DFT results

With r²SCAN, we obtain for NiIr2Sn6 (Immm) a ΔEf of -0.2 eV/atom. With r²SCAN, we obtain for Rb2ZnO2 (Ibam, orthorhombic) a V/N of 19 Å3/atom. Experiment gives Rb2ZnO2 (P21/c) a volume of 21.15 Å³/atom (diffraction). Calculations on K4CuCl5 (Cmcm, orthorhombic) with r²SCAN yield a density of 2.30 g/cc, a decomposition energy ΔEd (compound minus competing phases) of 37 meV atom⁻¹ and a cohesion energy of 3.25 eV/atom. Calculations on KCuZrSeS2 (Cmcm, orthorhombic) with r²SCAN yield a V/N of 23 Å3/atom.